DFT results

When a free-standing 2D crystal of berndtite (SnS2) in P-3m1, #164 (1 monolayer) is calculated with PBE+D3, the ionization energy is 6.93 eV. Experiment gives SnS2 (P-3m1) an ionisation energy of 6.44 eV (single crystal, 300 K, slight surface contamination, possible band bending, XPS). We ran LDA on the (110) surface of zinc-blende SiGe in F-43m (3.9 Å film, hydrogen-capped) and found that its ionization energy is 4.87 eV. We ran HSE06 on a free-standing 2D crystal of ZrSnS4 in P2/m, #10 (2 monolayers) and found that its ionization energy is 7.18 eV. When TiBrCl(100) surface in P4/nmm, #129 (6.6 Å slab) is calculated with LDA, the ionization energy is 3.78 eV. We ran PBE+D3(BJ) on a free-standing 2D crystal of ScVAs2Br2 in Pm, #6 (2 monolayers) (remark: doubtful) and found that its ionization energy is 5.49 eV. When a sheet of SnPb3Te2Se2 is calculated with WC (remark: doubtful), the ionization energy is 4.24 eV. We ran HSE06@PBE on the (10-10) facet of greenockite (CdS) (10.9 Å slab) and found that its ionization energy is 6.62 eV. In the lab, CdS (P63mc) shows an ionisation energy of 7.26 eV (photoemission). When the (111) surface of vacancy-ordered double perovskite K2PtBr6 in Fm-3m (12.2 Å film) is calculated with PBE, the ionization energy is 6.27 eV. We ran RPBE on gamma-TaNO(100) surface (18.6 Å slab) and found that its ionization energy is 6.72 eV. We ran HSEsol on a free-standing 2D crystal of BiSbSe3 and found that its ionization energy is 6.18 eV. When a (10-10) thin film of BaCl2 (thickness ≈ 14 Å, I substituted for the outermost Cl) is calculated with PBE+D3(BJ), the ionization energy is 6.41 eV. We ran rev-vdW-DF2 on a free-standing 2D crystal of SnGeS2 and found that its ionization energy is 5.02 eV. When Li2BaSi(100) surface in Pmmn, #59 (4.7 Å slab) is calculated with PBE, the ionization energy is 2.42 eV. We ran r²SCAN on Sn2STe(010) surface in Cm, #8 (8.5 Å slab) and found that its ionization energy is 4.64 eV. We ran PBE+D4 on Au2S3(010) surface in Fdd2, #43 (10.8 Å slab) and found that its ionization energy is 5.19 eV. We ran PBE on α-GeTe(11-20) surface in R3m, #160 (8.4 Å slab) and found that its ionization energy is 4.76 eV. We ran PBE on Ti2InN3(10-10) surface in P-3m1, #164 (5.3 Å slab) and found that its ionization energy is 5.43 eV. When the (11-20) surface of CdZnSSe in P3m1 (6.1 Å film) is calculated with HSE06@PBE, the ionization energy is 6.58 eV. When a free-standing 2D crystal of WMo3O12 in Cm, #8 (2 monolayers) is calculated with PBE (remark: doubtful), the ionization energy is 8.61 eV. We ran PBEsol+D3 on 2H-GaSb(11-20) surface (6.5 Å slab) and found that its ionization energy is 4.87 eV. In the lab, GaSb (F-43m) shows an ionisation energy of 4.76 eV. When MgSn2O3(010) surface in P2_1/m, #11 (4.0 Å slab) is calculated with LDA, the ionization energy is 5.10 eV. We ran PBE on a (11-20) thin film of MgZn4S5 (around 8 Å in thickness, indices relative to the ordered structure's axes, outermost S exchanged for Te) and found that its ionization energy is 5.58 eV. We ran PBEsol+D3(BJ) on a free-standing 2D crystal of InGaSeTe in P3m1, #156 (3 monolayers) (remark: doubtful) and found that its ionization energy is 5.09 eV. We ran HSE06 on the (11-20) surface of CdHgTe2 in R3m (9.4 Å film) and found that its ionization energy is 5.56 eV. We ran WC on LaYO3(010) surface in P2_1/m, #11 (5.6 Å slab) and found that its ionization energy is 3.65 eV. When MgZn3O4(11-20) surface in R3m, #160 (4.8 Å slab) is calculated with PBE+D3(BJ), the ionization energy is 5.70 eV. When pyrite-type CdSe2(001) surface (13.5 Å slab) is calculated with PBE0@PBE, the ionization energy is 5.85 eV. We ran PBEsol on tetragonal AgInSe2(110) surface (8.6 Å slab) and found that its ionization energy is 5.62 eV. We ran r2SCAN+D4 on rhombohedral perovskite LaAlO3(11-20) surface (5.4 Å slab) and found that its ionization energy is 5.93 eV. When the (11-20) surface of SnGe2SeTe2 in P3m1 (8.3 Å film) is calculated with LDA, the ionization energy is 4.85 eV. When orthorhombic NaBF4(001) surface (3.5 Å slab) is calculated with r²SCAN, the ionization energy is 9.62 eV. When a sheet of InSe in R3m (3 layers) is calculated with PBEsol+D3(BJ), the ionization energy is 5.50 eV.